Calculated properties

* Cd2Zn2SeSTe2 in P3m1, on the lattice of Hg2Zn2SeSTe2: optB88-vdW+U me* 0.08 m_e
* LaTaO4 (lanthanum tantalate) in Pmn21, no. 31: SevenNet-0 (machine-learned potential) atomic volume 24.9 Å³ per atom [experiment: LaTaO4 (Cmc21): volume 13.61 Å³/atom (diffraction)]
* ScGa2AlO6 in R3, no. 146: r²SCAN computed band gap 4.44 eV
* zinc-blende AlP in F-43m, +2% biaxial strain in the (001) plane: PET-OMat-S (machine-learned potential) atomic volume 21.3 Å³ per atom
* AgCo2Sn in F-43m: MACE-MPA-0 (machine-learned potential) atomic volume 15.1 Å³ per atom
* matlockite-type SrFCl, +2.4% biaxial strain in the (001) plane, other dimensions held: PBE me* 0.39 m_e
* CrNb2S6, freestanding sheet: PBEsol magnetization M 0.36 μB/atom
* Ni4TiGeO8 in F-43m, no. 216: PBE magnetization M 0.57 μB/atom
* Li2VNbO6 in R3, no. 146, on the lattice of Li2TaNbO6: PBE (remark: doubtful) me* 1.94 m_e
* Mg2ZnO3 in Immm, no. 71, +1% biaxial strain in the (010) plane: revPBE atomic volume 10.2 Å³ per atom
* Nb2MoO6 in P42/mnm, no. 136: r²SCAN density of states within about 0.4 eV of the Fermi energy 0.379 states/eV per atom
* PdAu2Cu3Sn2 in Pm, no. 6: PBE ρ 11.53 g/cm^3, average nearest-neighbor distance 2.722 Å, cell length a 5.144 Å, unit-cell edge length b 4.473 Å, unit-cell edge length c 5.817 Å, angle between the a and c axes of the conventional cell 92.68 degrees
* SnSi3C2Ge2 in Pm, no. 6: GFN1-xTB (tight binding) density of states within about 0.2 eV of the Fermi energy 0.260 states/eV per atom
* rock-salt titanium monocarbide in Fm-3m, no. 225: vdW-DF-cx density of states within about 0.2 eV of the Fermi energy 0.149 states/eV per atom
* BaNCTeCl in P21/m, no. 11: PBE elastic Debye temperature θD 160.3 K
* SnGe2O6 in C2, no. 5: rigid-ion Morse (force field) bulk modulus 10 GPa